According to HSEsol, ceria (CeO2) (Fm-3m) (-0.8% biaxial strain in the (001) plane) has a calculated min. direct gap of 3.767 eV. Measurements on unstrained CeO2 (cubic fluorite, Fm-3m) find a smallest direct gap of 3.27 eV (powder, UV-vis absorption). At the DFT-PBEsol level, Br1 Ca2 Cl1 H2 O2 (P3m1) shows a calculated min. direct gap of 4.464 eV. According to DFT (LDA), K2Li2SeTe (P4mm) (+1.2% uniaxial strain along [110]) (remark: without LO-TO splitting) has a top zone-centre optical mode of 359 cm^-1. At the DFT-r2SCAN level, TiSi2C3 (P3m1) (+1% biaxial strain in the (10-10) plane) shows a strain energy per atom of 3.119 meV/atom and a mean in-plane normal stress in the tension-positive convention of 4.495 GPa. According to AM05, K2MgSiS4 (I-42m) has a mean electronic dielectric constant ε_∞ of 4.072, an orientationally averaged refractive index in the long-wavelength limit of 2.018 and a birefringence n_∥ − n_⊥ relative to the optic axis of 0.103. According to DFT (LDA), Nb2Tl (I4/mmm) has an average DOS within approximately ±0.2 eV of the Fermi level of 0.843 states/eV per atom and a mean magnitude of the group velocity on the Fermi surface of 3.380 10⁵ m/s. According to DFT-HSE06, MgGeO3 ilmenite has a calculated E_g of 5.9 eV. When MgGeO3 (Pbca) is measured, the optical gap is 5.68 eV (polycrystal, 295 K, diffuse reflectance). According to DFT-r2SCAN, LaAgSn (P63mc) has an atomic volume of 27 A^3/atom. According to DFT-PBEsol, Ga2 Mg1 Se4 (Fd-3m) has an E_f of -0.6 eV atom⁻¹. At the DFT-HSE06 level, Bi1 Na1 Te2 (R3m) (on the lattice of InBiTe2) shows a calculated min. direct gap of 1.877 eV. According to GAM, Ca1 Cu2 Se2 (P-3m1) has a softest optical mode frequency at q = 0 (negative if unstable) of 27.80 cm^-1. According to DFT (LDA), Pb1 S2 Zn1 (Pmn21) (remark: doubtful: it relaxed to a cell whose proportions differ from the given one's by over 8%) has an average electron effective mass of 0.32 mₑ.